{"formula": "Mg₅Co₉P₇", "sg": "P6̄", "case": "+2% uniaxial strain along [0001], other dimensions held", "xc": "GGA-PBE", "DOS within ~0.4 eV of E_F [states/eV per atom]": 0.698, "strain-induced change in total energy [meV per atom]": 3.592, "applied uniaxial stress (σ > 0 for tension) [GPa]": 3.982}
{"formula": "GeSi3O8", "sg": "Fmm2", "xc": "MACE-MPA-0 (machine-learned potential)", "formation enthalpy [eV per atom]": -2.7}
{"formula": "Y₂ScGaN₄", "sg": "R3m", "xc": "GGA-PBE", "hole effective mass (harmonic mean over directions) [mₑ]": 0.594}
{"formula": "calcite-type FeBO₃", "sg": "R3̄c", "case": "spins ferromagnetic", "experiment": "FeBO3 (R-3c): volume = 8.95 Å³/atom (diffraction)", "xc": "r²SCAN", "cell volume per atom [A^3/atom]": 9}
{"formula": "Al₄P₂AsSb", "sg": "Pmm2", "case": "-1% uniaxial strain along [010]", "xc": "SevenNet-l3i5 (machine-learned potential)", "strain-induced change in total energy [meV per atom]": 0.649, "applied uniaxial stress (σ > 0 for tension) [GPa]": -0.874}
{"formula": "MgGeSn₄O₆", "sg": "P4mm", "case": "at 4.5 GPa", "xc": "HSE06@PBE", "calculated smallest direct gap [eV]": 1.706}
{"formula": "HfPtS2Se2", "sg": "P-3m1", "xc": "rev-vdW-DF2", "formation enthalpy [eV per atom]": -0.9}
{"formula": "Si2N2O", "sg": "Cmc21", "case": "+3% uniaxial strain along [010]", "xc": "GLLB-SC", "calculated band gap [eV]": 7.8}
{"formula": "Heusler Co₂MnGa", "sg": "Fm3̄m", "case": "+3% uniaxial strain along [110]", "xc": "GGA-PBEsol", "density [g/cm3]": 8.895, "average distance from each atom to its closest neighbor [Å]": 2.430, "shortest Co nearest-neighbour distance [Å]": 2.429, "largest Co–ligand distance in the first coordination shell [Å]": 2.472, "mean lateral strain ε_lat [%]": -0.814}
{"formula": "HfTiN₂", "sg": "P3m1", "case": "+1% uniaxial strain along [1-100]", "xc": "GGA-PBE", "calculated band gap [eV]": 0.0}
{"formula": "RuPtRh₂Al₈", "sg": "C2/m", "xc": "revPBE", "formation enthalpy [eV per atom]": -0.6}
{"formula": "WMoN₂", "sg": "P3̄m1", "case": "+1.5% shear strain between [0001] and [1-100]", "xc": "GGA-PBE", "average distance from each atom to its closest neighbor [Å]": 2.172, "shortest W nearest-neighbour distance [Å]": 2.168, "largest W–ligand distance in the first coordination shell [Å]": 2.190}
{"formula": "AuCuIn2O4", "sg": "C2/m", "case": "-2.4% uniaxial strain along [100]", "xc": "MACE-MPA-0+D3(BJ) (machine-learned potential)", "cell volume per atom [A^3/atom]": 15}
{"formula": "Au2Pb", "sg": "Fd-3m", "case": "+2% biaxial strain in the (001) plane, other dimensions held", "xc": "PET-OMat-S (machine-learned potential)", "strain-induced change in total energy [meV per atom]": 8.732, "avg. in-plane stress (+ = tension) [GPa]": 2.951}
{"formula": "tetragonal beta-Bi₂O₃", "experiment": "band gap = 2.58 eV (β, tetragonal)", "xc": "HSE06@PBE", "calculated smallest direct gap [eV]": 2.489}
{"formula": "LaScTa₂O₈", "sg": "Cm", "case": "-2% uniaxial strain along [100]", "xc": "BLYP", "remark": "doubtful", "electron effective mass m* [mₑ]": 1.54}
{"formula": "Ge₂Si₃", "sg": "C2/m", "case": "-2% biaxial strain in the (001) plane", "xc": "HSE06@PBE", "calculated smallest direct gap [eV]": 1.464}
{"formula": "Al5P2As3", "sg": "I-4m2", "case": "-1% uniaxial strain along [100]", "xc": "GGA-PBEsol", "static dielectric constant": 11}
{"formula": "HfSiO₄", "sg": "I4₁md", "xc": "GGA-PBE", "hole effective mass (harmonic mean over directions) [mₑ]": 1.827}
{"formula": "HfTi₃O₈", "sg": "Pmmm", "xc": "TPSS", "hole effective mass (harmonic mean over directions) [mₑ]": 2.264}
{"formula": "Hf₃TiO₈", "sg": "P4̄3m", "xc": "PBE0", "calculated band gap [eV]": 5.9}
{"formula": "MnFe₃", "sg": "C2/m", "xc": "GGA-PBE", "remark": "doubtful", "magnetization M [Bohr magnetons per atom]": 0.8}
{"formula": "Ca₃Pb₃Nb₄S₁₆", "sg": "C2/m", "xc": "GGA-PBE", "remark": "doubtful: it includes the strain energy of another functional's geometry", "formation enthalpy [eV per atom]": -0.9}
{"formula": "SiGe", "sg": "I-4m2", "xc": "GGA-PBEsol", "DOS within ~0.2 eV of E_F [states/eV per atom]": 0.375, "average electron speed at the Fermi level [10⁵ m/s]": 13.13}
{"formula": "In4Se3S", "sg": "P3m1", "case": "+1% uniaxial strain along [1-100], other dimensions held", "xc": "HSE06@PBE", "calculated smallest direct gap [eV]": 0.939}
{"formula": "B2 AlCo", "experiment": "Debye temperature = 630 K (calorimetric, adiabatic low-temperature calorimetry)", "xc": "EAM (force field)", "polycrystalline longitudinal elastic wave velocity v_l [km s⁻¹]": 5.612, "aggregate shear-wave velocity V_S [km s⁻¹]": 2.358, "Θ_D (elastic) [K]": 336.9}
{"formula": "In₂AlSbAs₂", "sg": "I4̄m2", "case": "-3% biaxial strain in the (001) plane, other dimensions held", "xc": "r²SCAN", "calculated band gap [eV]": 0.5}
{"formula": "Ag2Sn3", "sg": "P-3m1", "xc": "r²SCAN", "DOS within ~0.2 eV of E_F [states/eV per atom]": 0.420}
{"formula": "C3Si7", "sg": "Imm2", "xc": "GGA-PBE", "DOS within ~0.2 eV of E_F [states/eV per atom]": 0.163}
{"formula": "ZnSiN₂", "sg": "R3m", "case": "+1.6% biaxial strain in the (0001) plane, other dimensions held", "xc": "GGA-PBE", "average distance from each atom to its closest neighbor [Å]": 1.808, "shortest N nearest-neighbour distance [Å]": 1.671, "largest N–ligand distance in the first coordination shell [Å]": 2.151}
{"formula": "TaW₂Mo₂C₅", "sg": "P3m1", "case": "at 1.5 GPa", "xc": "PET-OMat-S (machine-learned potential)", "cell volume per atom [A^3/atom]": 11}
{"formula": "TiWMoAl", "sg": "F4̄3m", "xc": "PET-OMat-S (machine-learned potential)", "remark": "without LO-TO splitting", "highest Γ-point phonon frequency [cm⁻¹]": 329}